Task: estimate the r2SCAN+rVV10 result for LiAg$_3$O$_2$ (Pn$\bar{3}$m).
Answer: DOS near E$_F$ (about ±0.4 eV) 0.482 states/eV per atom

Task: estimate the rSCAN result for Pt2Pd2GeSi3 (Pm) (remark: doubtful: it includes the strain energy of another functional's geometry).
Answer: formation energy -0.5 eV atom⁻¹

Task: estimate the SevenNet-0 (machine-learned potential) result for Ni2CuSn (R3m).
Answer: V/N 13 Å³ per atom
As measured, Ni2CuSn (Fm-3m) has a volume of 13.05 Å³/atom (diffraction).

Q: What does GFN1-xTB (tight binding) give for SnGe$_4$Si (C2)?
A: The lowest zone-center optical phonon frequency (negative if imaginary) is 42.60 cm-1.

Task: estimate the TPSS result for ScIn$_2$Sb$_2$As (P$\bar{6}$m2) (remark: doubtful).
Answer: DOS near E$_F$ (about ±0.2 eV) 0.071 states/eV per atom

Task: estimate the SevenNet-0 (machine-learned potential) result for Sn$_2$HfZrO$_6$ (R3m).
Answer: K$_0$ 94 GPa

Q: What does PBEsol give for AgAuSn$_2$ (P$\bar{3}$m1) (remark: doubtful: it includes the strain energy of another functional's geometry)?
A: The formation energy is -0.1 eV atom⁻¹.

Task: estimate the r2SCAN result for RuNiGe$_4$ (R$\bar{3}$m).
Answer: DOS near E$_F$ (about ±0.2 eV) 0.428 states/eV per atom

Q: What does LDA give for Ge$_2$SbGaTe$_5$ (P3m1) (+1.2% biaxial strain in the (0001) plane) (remark: doubtful: the k-mesh, or the interpolation on it, may be too coarse)?
A: The DOS near E$_F$ (about ±0.2 eV) is 0.266 states/eV per atom.

Q: What does r2SCAN give for CaAl$_2$TiO$_6$ (R32)?
A: The V/N is 10 Å³ per atom.

Task: estimate the r2SCAN result for B2 NbRu.
Answer: DOS near E$_F$ (about ±0.2 eV) 1.515 states/eV per atom and average v$_F$ 3.540 10⁵ m/s

Q: What does PBEsol give for Ni$_2$NBr (P3m1) (at 15 GPa)?
A: The a-axis lattice constant is 3.140 angstrom, the cell length c is 5.823 angstrom, the calculated density is 7.056 g/cm3, the mean nearest-neighbour distance is 1.916 angstrom, the shortest N–neighbor distance in the first coordination shell is 1.731 angstrom and the distance from N to its farthest first-shell neighbor is 1.816 angstrom.